crystal & symmetry & case & measured & theory & result \\
\hline
tetragonal MgO$_3$Zn$_2$ & I$\bar{4}$m2 & - & MgO3Zn2 (alloy, P63mc): band gap 3.99 eV (film, optical transmission) & PBEsol & theoretical smallest direct gap 1.405 eV \\
rhombohedral ordered Sc$_{0.5}$In$_{0.5}$N & R$\bar{3}$m & - & - & optB86b-vdW & hole mass (harmonic mean over directions) 0.418 m_e \\
cubic AlCu$_3$ & Pm$\bar{3}$n & - & - & PET-OMAD-S (machine-learned potential) & volume 12 Å³/atom \\
A15 Mo3Os & Pm-3n & - & - & PBEsol & density of states within about 0.2 eV of the Fermi level 1.012 states/eV per atom \\
monoclinic AlAsGa$_2$P$_2$ & Cm & - & - & rSCAN & theoretical smallest direct gap 1.986 eV \\
tetragonal AlRuTi$_2$ & P4/mmm & - & - & PBEsol & bulk modulus 161 GPa \\
niningerite (MgS) & - & [001] axis strained uniaxially by +3% & - & PBEsol on HSE06 bands+SOC & electron mobility at 300 K (mean over directions) 117.4 cm²/(V s); electron mobility at 300 K (along the stress) 118.8 cm²/(V s); electron mobility at 300 K (across the stress, on average) 116.7 cm²/(V s) \\
rutile IrO$_2$ & - & 3 GPa & - & LDA & density of states within about 0.2 eV of the Fermi level 0.448 states/eV per atom \\